Simulation summary

Compound & Space group & System & experiment & Method & Remark & Result \\
\hline
SnTi2S2Se4 & C2 & - & - & optB88-vdW & - & electronic density of states near the Fermi level (within about 0.2 eV) 0.337 states/eV per atom \\
CuGaPt2 & Cmmm, No. 65 & - & - & PBEsol & - & formation energy per atom -0.45 eV per atom \\
Cs4Pb3Sb4Sn & P3m1, No. 156 & - & - & PET-MAD-S 1.6 (machine-learned potential) & - & Hill shear modulus 11.04 GPa; isotropic Young's modulus in the Voigt–Reuss–Hill (VRH) scheme 28.00 GPa; elastic stiffness constant C11 40.11 GPa; elastic stiffness constant C12 10.79 GPa; elastic stiffness constant C13 14.51 GPa; elastic stiffness constant C33 24.46 GPa \\
Mg2O4Si & P-3m1, No. 164 & +1.2% uniaxial strain along [1-100] & unstrained Mg2O4Si (spinel, Fd-3m): highest zone-centre phonon 837 cm⁻¹ (powder, micro-Raman) & PBEsol & without LO-TO splitting & maximum zone-center phonon frequency (no LO-TO splitting) 955 cm^-1 \\
BaO6PdS2 & C2/c, No. 15 & on the lattice of BaPdSe2O6 & - & PBEsol & without LO-TO splitting & maximum zone-center phonon frequency (no LO-TO splitting) 992 cm^-1 \\
BeMg3Te4 & I-42m, No. 121 & - & - & PBEsol & - & minimum optical phonon frequency ω_min at the Γ point (imaginary modes negative) 55.26 cm^-1; average high-frequency dielectric constant 6.154; mean long-wavelength refractive index 2.481; optical birefringence (extraordinary minus ordinary) -0.011 \\
KCoO2 & P4/nmm & - & - & PBEsol & not the ground state & max. atomic spin moment m_s 2.667 Bohr magnetons \\
NbSbSi & P4/nmm, No. 129 & - & - & r2SCAN+SOC & - & volume per atom 18.3 Å³ per atom \\
wurtzite BeO & - & - & band gap 10.5 eV (300 K, average over anisotropy) & HISS & - & calculated minimum direct band gap 10.85 eV \\
SbScY & P4/nmm, No. 129 & - & - & SevenNet-l3i5 (machine-learned potential) & - & volume per atom 25.9 Å³ per atom \\
Al2As5Ga2In & Cm, No. 8 & - & - & PBEsol & - & formation energy per atom -0.33 eV per atom \\
BaMgC4 & Cmmm & - & - & r2SCAN & - & minimum optical phonon frequency ω_min at the Γ point (imaginary modes negative) -239.1 cm^-1; average high-frequency dielectric constant 3.356; mean long-wavelength refractive index 1.832 \\
Li2Be2PBi & P4mm & - & - & HSE06 & - & calculated band gap E_g 0.90 eV \\
Ca2F6Mg & P-31m, No. 162 & - & - & r2SCAN & - & conduction-band effective mass 0.57 m_e \\
ClH2LuS2 & P21/m, No. 11 & - & - & MGGAC & - & calculated band gap E_g 3.15 eV \\
CIN & R3m, No. 160 & at 4 GPa & - & HSE06+BSE & - & binding energy of the first direct exciton 1.000 eV; energy of the first bright exciton 4.482 eV; n at 589 nm including e–h interaction 2.237 \\
AlNi2Pd & P4/mmm, No. 123 & - & - & PBEsol & - & bulk elastic modulus 197 GPa \\
Cd3SSeTe & Cm & - & - & Stillinger-Weber (force field) & - & volume per atom 28.6 Å³ per atom \\
InLaTe2 & R3m, No. 160 & - & - & TM & - & calculated band gap E_g 0.59 eV \\
Y2Ir2In & Immm & - & - & LDA & - & formation energy per atom -0.76 eV per atom \\
Cl2OS & P21/m, No. 11 & - & - & r2SCAN+D3(BJ)-ATM & - & minimum optical phonon frequency ω_min at the Γ point (imaginary modes negative) 38.78 cm^-1; average high-frequency dielectric constant 2.793; mean long-wavelength refractive index 1.671 \\
CsAgMgTe2 & I-4m2 & +3% uniaxial strain along [100] & - & PBEsol & - & ε(0) 11.0 \\
BiPd4Sn & F-43m, No. 216 & - & - & r2SCAN & - & formation energy per atom -0.07 eV per atom \\
Se2TeY2 & P-3m1, No. 164 & - & - & PBEsol & - & elastic stiffness constant C13 46.75 GPa; elastic stiffness constant C33 79.18 GPa; elastic stiffness constant C44 35.43 GPa; polycrystalline Poisson's ratio ν (Hill average) 0.360; longitudinal sound velocity v_l (polycrystalline) 3.854 km/s; transverse elastic wave velocity in the polycrystal 1.800 km/s \\